[r²SCAN] Sr₂TaNO₃ (No. 71), 2 GPa: volume = 15 Å³ per atom
[WC] ZnSnP₁₄ (No. 62), +3% axial strain in the [010] direction (remark: doubtful: the k-points may have missed a band edge, or a crossing of bands): calculated band gap = 0.8 eV [lab value: unstrained ZnSnP14 (Pnma): band gap = 1.6 eV]
[r²SCAN] RhCoHgAl (F-43m) (remark: doubtful: the cells may be in different spin or electronic states, so their differences needn't come from the stated change): volume = 15 Å³ per atom
[PBEsol] Fe₄Co₂PtNi₃ (No. 38): net magnetic moment = 1.6 μB per atom
[r²SCAN] K2CdCl2Br2 (I4/mmm): mean electron effective mass = 0.47 electron masses
[HSE06] TiRu₂Al₅ (No. 10), using the TiNi₂Al₅ cell parameters: calculated band gap = 0.0 eV
[LAK] Al₂Ga₂N₃As (No. 156), -2.4% axial strain in the [0001] direction: density of states within about 0.2 eV of the Fermi level = 0.064 states/eV per atom
[HSE06@PBE] Sr2BiSbO6 (C2/m): calculated smallest direct gap = 3.825 eV